HSE06+D3(BJ) predicts that alpha-PtO2 (P63mc, hexagonal) ((0001) in-plane biaxial strain of +1%) has a computed band gap of 2.9 eV. In the lab, PtO2 (P-3m1) shows a band gap of 1.3 eV (film, optical). PET-MAD-S 1.6+D3(BJ) (machine-learned potential) predicts that Bi4Sb2Se3 (P-3m1) has a lowest optical phonon at the zone centre (negative if imaginary) of 12.52 cm⁻¹. r2SCAN+SOC predicts that tetragonal LaGa2Sb (P4/mmm, tetragonal) (remark: doubtful) has a mean Fermi velocity of 6.117 10⁵ m/s. PET-OMat-S (machine-learned potential) gives tetragonal TbCuP2 (I-4m2, tetragonal) an elastic constant C44 of 65.95 GPa, a Poisson's ratio (Hill average) of 0.241, a longitudinal speed of sound in a polycrystal of 5.245 km/s, a transverse speed of sound in a polycrystal of 3.062 km/s and an elastic Debye temperature of 387.0 K. r2SCAN gives tetragonal MgYZn2Al (I-4m2, tetragonal) a density of 4.625 g/cm³, a mean distance to the nearest neighbour of 2.639 Å, a lattice constant a of 4.195 Å, a lattice constant c of 11.05 Å and a mean distance from the Al site to its 8 nearest neighbours of 2.795 Å. PBEsol gives hexagonal Lu2CN2O2 (P63/mmc, hexagonal) a bulk modulus of 139 GPa. r2SCAN predicts that La2AsSe (Pmmn) (remark: without LO-TO splitting) has a top optical phonon of 176 cm⁻¹. MS-B86bl gives InAl2NAs2 (Cm) a density of states within about 0.2 eV of the Fermi level of 0.059 states/eV per atom. r2SCAN+rVV10 predicts that 4H-SnS2 (under 4.5 GPa pressure) has a volume of 21 Å³ per atom. mBEEF gives Cs2NaFeCl6 double perovskite (Fm-3m, cubic) (strained +0.75% in shear between [001] and [110]) a largest spin moment on one atom of 4.044 μB, an energy relative to the unstrained cell of 0.053 meV/atom and a shear stress of 0.089 GPa. Experimentally, unstrained Cs2NaFeCl6 (Fm-3m) has an ordered moment of 3.4 μB (for Fe, 1.5 K, neutron powder diffraction). HSE06 predicts that orthorhombic Zr2Ta2SiGe (Imma, orthorhombic) ((001) in-plane biaxial strain of +2%) has a lowest optical phonon at the zone centre (negative if imaginary) of 65.72 cm⁻¹. HSE06 gives orthorhombic Zr2ZnIn (Pmmm, orthorhombic) a transverse speed of sound in a polycrystal of 2.497 km/s and an elastic Debye temperature of 304.8 K. AM05 predicts that hexagonal Zr6Ga2P (P-62m, hexagonal) has an energy of formation of -0.8 eV per atom. LDA predicts that trigonal Tl3Ga3S3Te2Se (P31m, trigonal) has an energy of formation of -0.3 eV per atom. r2SCAN gives rhombohedral CdZn3GeO6 (R3m, rhombohedral) a lowest optical phonon at the zone centre (negative if imaginary) of 38.28 cm⁻¹. r2SCAN predicts that orthorhombic KNO2 (Imm2, orthorhombic) has an energy of formation of -1.0 eV per atom. When KNO2 (orthorhombic) is measured, the formation enthalpy is -369.82 kJ/mol (298.15 K). LDA+SOC predicts that tetragonal Mg6LaZr (P4/mmm, tetragonal) has a computed band gap of 0.0 eV. PET-MAD-S 1.6+D3(BJ) (machine-learned potential) predicts that tetragonal KZn2AlS4 (I-42m, tetragonal) has an elastic constant C44 of 23.85 GPa, a Poisson's ratio (Hill average) of 0.358, a longitudinal speed of sound in a polycrystal of 4.697 km/s, a transverse speed of sound in a polycrystal of 2.208 km/s and an elastic Debye temperature of 265.6 K. PBEsol predicts that tetragonal Sc2HfVO (P4/mmm, tetragonal) (remark: not the ground state) has a bulk modulus of 122 GPa. PBEsol gives monoclinic AlHF2 (C2/c, monoclinic) a volume of 10 Å³ per atom. SOGGA predicts that B1 InN (-2.4% biaxial strain parallel to (110), zero out-of-plane strain) (remark: without LO-TO splitting) has a top optical phonon of 367 cm⁻¹. Experiment gives InN (F-43m) a highest zone-centre phonon of 457 cm⁻¹ (film, Raman scattering). SCAN predicts that cubic RuPdSi (F-43m, cubic) has an energy of formation of -0.5 eV per atom. SCAN+rVV10 gives orthorhombic Mg2SnGeN4 (Pmn21, orthorhombic) a mean electron mass of 0.19 electron masses. PBEsol predicts that rhombohedral LaTeF (R-3m, rhombohedral) (remark: without LO-TO splitting) has a top optical phonon of 348 cm⁻¹.